First-principles data

Calculations on cubic BaSnO3 [Pm-3m] with LAK yield a volume of 14.4 Å³ per atom. In the lab, it shows a volume of 13.87 Å³/atom (diffraction).
Calculations on Rh2O3(II)-type Ga2O3 with PBE yield a volume of 9.8 Å³ per atom. In the lab, Ga2O3 (C2/m) shows a volume of 10.44 Å³/atom (273 K, diffraction).
With PET-OMat-S (machine-learned potential), we obtain for Hf4CP4 [I4/mmm, No. 139] a volume of 23.7 Å³ per atom.
With PET-OMAD-S+D3(BJ) (machine-learned potential), we obtain for AlIn2N3 [Cmc21, No. 36] (uniaxially strained by -2% along [010]) a volume of 13.2 Å³ per atom.
With MACE-MPA-0 (machine-learned potential), we obtain for WNb6C2N5 [P3m1, No. 156] ((0001) in-plane biaxial strain of +0.5%) a volume of 11.0 Å³ per atom.
With BLYP, we obtain for fcc Cu a volume of 12.4 Å³ per atom. When Cu (Fm-3m) is measured, the volume is 11.83 Å³/atom (diffraction).
With MACE-MPA-0 (machine-learned potential), we obtain for Mg2AsI [R3m, No. 160] (uniaxially strained by +3% along [11-20]) a volume of 32.4 Å³ per atom.
Calculations on vacancy-ordered double perovskite PtCs2Cl6 (uniaxially strained by +1% along [111]) with PBEsol yield a volume of 29.6 Å³ per atom. Experimentally, unstrained PtCs2Cl6 (Fm-3m) has a volume of 29.41 Å³/atom (diffraction).
Calculations on CuPt-ordered GaAs0.5Sb0.5 (uniaxially strained by -1% along [1-100]) with LDA yield a volume of 24.9 Å³ per atom.
Calculations on Sn11Ag3Ni4 [Amm2, No. 38] with PBE yield a volume of 20.7 Å³ per atom.
With SevenNet-0 (machine-learned potential), we obtain for ordered CoGe0.5Si0.5 [P21, No. 4] ((001) in-plane biaxial strain of +0.5%) a volume of 11.7 Å³ per atom.
Calculations on InGaNAs [R3m] with LDA yield a volume of 18.5 Å³ per atom.